First-principles data

PBEsol predicts that Pb2ZrSnO6 (P4mm) has a density of 8.493 g/cm³, a ⟨d_NN⟩ of 2.141 Å, a unit cell dimension a of 4.121 Å, a cell length c of 8.294 Å and a mean distance between the zirconium site and the 6 closest atoms of 2.084 Å.
HSE06@PBE gives ordered AlP0.375As0.625 (Cm) (Cm site ordering, fraction of unlike pairs = 46%) a theoretical smallest valence-to-conduction band gap at the same k-point of 2.210 eV.
HSE06@PBE gives Zn2SSe (P3m1) (+1% uniaxial strain along [0001], other dimensions held) a theoretical electronic band gap of 2.4 eV.
PBE+D3(BJ) predicts that NbWS2Se2 (P3m1) has a unit cell dimension a of 3.284 Å, a cell length c of 12.30 Å, a density of 7.209 g/cm³ and a ⟨d_NN⟩ of 2.477 Å.
PBE gives BaZnF4 (R-3m) a volume per atom of 16 Å3/atom. Experiment gives BaZnF4 (Cmc21) a volume of 14.79 Å³/atom (10 K, diffraction).
r2SCAN+D3(BJ) gives NbSTe (R3m) (on the lattice of ReSTe) a theoretical electronic band gap of 0.0 eV.
PET-OMat-S (machine-learned potential) gives Ta3Mn3Sb2 (Pmm2) ((010) in-plane biaxial strain of +1.2%) a total energy per atom referenced to zero strain of 3.798 meV atom⁻¹ and an average of the two in-plane principal stresses (tension taken as positive) of 3.058 GPa.
LDA predicts that TiSiO4 (F-43m) has a theoretical electronic band gap of 4.1 eV.
PBE predicts that Mo2C (Pbcn) (at 5 GPa) has a volume per atom of 12 Å3/atom.
HSE06 gives a two-dimensional crystal of Zr3S2Se4 (remark: doubtful) an ionization energy of 6.3 eV.
revPBE gives cubic hafnia (Fm-3m) an electron effective mass of 0.85 m_0.
LDA gives CuInCl4 (C2/m) a frequency of the lowest Γ-point optical mode (negative values denote imaginary frequencies) of 13.48 cm-1.